Calculated properties

We ran PBEsol on α-Ti (P = 15 GPa) and found that its elastic constant C13 is 126.8 GPa, its elastic constant C33 is 265.9 GPa, its elastic constant C44 is 37.63 GPa, its Poisson's ratio (Hill average) is 0.378, its longitudinal speed of sound in a polycrystal is 6.553 km/s and its transverse speed of sound in a polycrystal is 2.902 km/s. When Ti (P63/mmc) at ambient pressure is measured, the C13 is 69.4 GPa (single crystal), the C44 is 46.7 GPa (single crystal, 300 K), the Poisson's ratio is 0.345 (polycrystal), the longitudinal speed of sound is 5.99 km/s (298 K) and the transverse speed of sound is 3125 m/s, or 3.125 km/s (298 K). When Ti (hcp, P63/mmc) at ambient pressure is measured, the C33 is 189.4 GPa (single crystal, 73 K).
We ran PBEsol on CuMo (P4/mmm) and found that its resistivity from phonons at 300 K (in the basal plane) is 7.869 μΩ cm, its resistivity from phonons at 300 K (along c) is 24.78 μΩ cm, its electron-phonon coupling constant λ is 0.518 and its electrons' mean free path at 300 K is 6.173 nm.
We ran PET-MAD-S 1.6 (machine-learned potential) on rhombohedral Al4C3 (R-3m) (+1% biaxial strain in the (0001) plane) and found that its energy relative to the unstrained cell is 2.748 meV/atom and its mean in-plane stress, positive in tension is 3.804 GPa.
We ran PET-OMAD-S (machine-learned potential) on AuBe (Pm-3m) and found that its volume is 12.6 Å³ per atom. Experiment gives AuBe (P213) a volume of 12.71 Å³/atom (diffraction).
We ran PBEsol on B2 PdCu (Pm-3m) (+2% uniaxial strain along [110], other dimensions held) (remark: doubtful) and found that its density of states within about 0.2 eV of the Fermi level is 0.717 states/eV per atom.
We ran PBE on A15 V3Sb (Pm-3n) and found that its volume is 15.0 Å³ per atom. Measurements on it find a volume of 15.07 Å³/atom (diffraction).
When antifluorite Li2Se (uniaxial [001] strain of +0.8%) is calculated with PBEsol, the volume is 17.6 Å³ per atom. In experiments on unstrained Li2Se (Fm-3m), the volume is 18.05 Å³/atom (diffraction).
When GaF3 (R-3c) is calculated with HSE06@PBE, the computed smallest direct gap is 7.350 eV. As measured, it has a band gap of 9.8 eV.
When Al2PSb (P-4m2) (P = 2 GPa) is calculated with PBE+D3, the computed band gap is 0.59 eV.
When D022 Al3Ta (I4/mmm) is calculated with r2SCAN, the resistivity times mean free path, ρλ (along c) is 46.28 10⁻¹⁶ Ω m².
When Ta (Im-3m) (+1.5% biaxial strain in the (001) plane, other dimensions held) is calculated with optB88-vdW, the density of states within about 0.2 eV of the Fermi level is 1.415 states/eV per atom, the mean Fermi velocity is 5.671 10⁵ m/s, the energy relative to the unstrained cell is 10.77 meV/atom and the mean in-plane stress, positive in tension is 5.939 GPa.
When PbCs2Cl6 (Fm-3m) (biaxially strained by +1.2% in the (001) plane) is calculated with WC, the computed band gap is 1.38 eV.
When SrNaSb (P-62m) is calculated with PBEsol, the energy of formation is -0.84 eV per atom.
We ran r2SCAN on Au2Cs (P6/mmm) (remark: doubtful) and found that its mean Fermi velocity is 9.848 10⁵ m/s.
We ran PBEsol on cubic BAs (F-43m) (-1.2% biaxial strain in the (001) plane) and found that its Poisson's ratio (Hill average) is 0.164, its longitudinal speed of sound in a polycrystal is 7.844 km/s, its transverse speed of sound in a polycrystal is 4.972 km/s and its elastic Debye temperature is 685.3 K. Experiment gives unstrained BAs (cubic, F-43m) a Poisson's ratio of 0.22. Experiment gives unstrained BAs (zincblende, F-43m) a Debye temperature of 800 K.
We ran PBEsol on CaC2 (I4/mmm) (P = 5 GPa) and found that its lowest optical phonon at the zone centre (negative if imaginary) is 277.0 cm⁻¹.
When Pt2Si (I4/mmm) is calculated with r²SCAN+SOC, the density of states within about 0.2 eV of the Fermi level is 0.254 states/eV per atom and the mean Fermi velocity is 9.906 10⁵ m/s.
When K2PtBr4 (P4/mmm) is calculated with PBEsol, the energy of formation is -1.23 eV per atom. Experimentally, it has a formation enthalpy of -915 kJ/mol, or -1.355 eV/atom (298 K).
When alpha-AlH3 is calculated with PBEsol, the shear modulus (Hill average) is 49.21 GPa, the Young's modulus (Hill average) is 104.8 GPa, the elastic constant C11 is 91.81 GPa, the elastic constant C12 is -8.12 GPa and the elastic constant C13 is 20.52 GPa.
When B1 TiC (P = 9 GPa) is calculated with PBEsol, the computed band gap is 0.00 eV.
We ran PBEsol on wurtzite AlN (P = 4 GPa) and found that its lattice constant a is 3.094 Å, its lattice constant c is 4.946 Å, its density is 3.319 g/cm³, its mean distance to the nearest neighbour is 1.879 Å, its shortest distance from N to its first shell of neighbours is 1.879 Å and its longest distance from N to its first shell of neighbours is 1.891 Å. In experiments on AlN (P63mc) at ambient pressure, a = 3.111, c = 4.978 Å and the density is 3.3 g/cm³ (ceramic, AlN > 97%).
When WGeTi (I4mm) is calculated with PBE+rVV10L, the computed band gap is 0.00 eV.
We ran PBEsol on ScTlSe2 (I4/mcm) and found that its volume is 27.0 Å³ per atom.
We ran PBE on Cu2CaSi2 (I4/mmm) and found that its density of states within about 0.2 eV of the Fermi level is 0.296 states/eV per atom.
When K (Im-3m) is calculated with PBE+D4, the density of states within about 0.2 eV of the Fermi level is 0.733 states/eV per atom, the mean Fermi velocity is 8.373 10⁵ m/s, the Drude plasma energy (mean over directions) is 4.247 eV and the resistivity times mean free path, ρλ (mean over directions) is 21.61 10⁻¹⁶ Ω m². Measurements on it find a plasma energy of 3.9 eV.
When wurtzite CdSe (P63mc) (biaxially strained by -2% in the (0001) plane) is calculated with Stillinger-Weber (force field), the energy relative to the unstrained cell is 8.152 meV/atom and the mean in-plane stress, positive in tension is -2.417 GPa.
We ran PBEsol on VZn3 (Pm-3m) (at 8 GPa) and found that its volume is 12.7 Å³ per atom. Experimentally, VZn3 (Pm-3m) at ambient pressure has a volume of 14.24 Å³/atom (diffraction).
We ran PBEsol on AlCuPt (P3m1) (remark: without LO-TO splitting) and found that its top optical phonon is 350 cm⁻¹.
We ran PBEsol on Cd2SSe (P-4m2) (biaxially strained by -1.6% in the (001) plane) and found that its elastic constant C13 is 52.83 GPa, its elastic constant C33 is 76.65 GPa, its elastic constant C44 is 22.96 GPa, its energy relative to the unstrained cell is 2.061 meV/atom, its mean in-plane stress, positive in tension is -0.802 GPa and its Poisson's ratio (Hill average) is 0.377.
When Li3Sb (Fm-3m) (+0.8% uniaxial strain along [110]) is calculated with MACE-MPA-0 (machine-learned potential), the energy relative to the unstrained cell is 0.228 meV/atom and the uniaxial stress, positive in tension is 0.517 GPa.
When GaInAg2 (P4/mmm) is calculated with r2SCAN, the volume is 18.8 Å³ per atom.
We ran r2SCAN on Cu2Mg (P6/mmm) and found that its density of states within about 0.2 eV of the Fermi level is 0.326 states/eV per atom, its mean Fermi velocity is 10.66 10⁵ m/s, its shear modulus (Hill average) is 40.61 GPa, its Young's modulus (Hill average) is 106.3 GPa, its elastic constant C11 is 181.4 GPa and its elastic constant C12 is 85.53 GPa. Measurements on Cu2Mg (Fd-3m) find a shear modulus of 36 GPa (Voigt average from measured stiffnesses).